Computed values

formula; symmetry; case; method; remark; result; experiment
Sn₂Pt; I4/mcm, tetragonal; -; MACE-MPA-0 (machine-learned potential); -; volume 21.6 Å³/atom; Sn2Pt (Fm-3m): volume 22.25 Å³/atom (diffraction)
Au₃AgFr₄S₄; C2/m, monoclinic; -; r2SCAN; -; "density 6.650 g/cm³; mean distance to the nearest neighbour 2.762 Å; lattice constant a 16.04 Å; lattice constant b 7.224 Å; β of the conventional cell 123.2 °; mean distance from Ag to its 2 nearest neighbours 2.362 Å"; -
Bi₄O₇; P-1, triclinic; ε_biax = -1% in the (001) plane; PBEsol; -; lowest optical phonon at the zone centre (negative if imaginary) 46.98 cm⁻¹; -
V2In; I4/mmm; -1.5% uniaxial strain along [001]; r2SCAN+rVV10; -; calculated band gap 0.00 eV; -
Cd₃BeSe₄; I-42m, tetragonal; -; N12; -; mean electron effective mass 0.11 m_e; -
ordered Ba₀.₇₅Sr₀.₂₅ZnIn; Pm, monoclinic; -; PBEsol; -; calculated band gap 0.00 eV; -
CuRuTi₂; P4/mmm, tetragonal; -; HSE06; -; lowest optical phonon at the zone centre (negative if imaginary) 97.63 cm⁻¹; -
PdLaTe; P-6m2, hexagonal; -; PBEsol; -; lowest optical phonon at the zone centre (negative if imaginary) 38.77 cm⁻¹; -
CuLiLa₂Si₂; P-6m2, hexagonal; -; vdW-DF3-opt2; -; calculated band gap 0.00 eV; -
FeMn3B2; Fmm2; -; r2SCAN; without LO-TO splitting; highest zone-center phonon frequency 633 cm-1; -
Ni₃As₂O₈; P-1, triclinic; -; r2SCAN; without LO-TO splitting; highest zone-center phonon frequency 866 cm-1; -
SnZn4Te2Se3; Cm; -; rev-vdW-DF2; -; volume 27.9 Å³/atom; -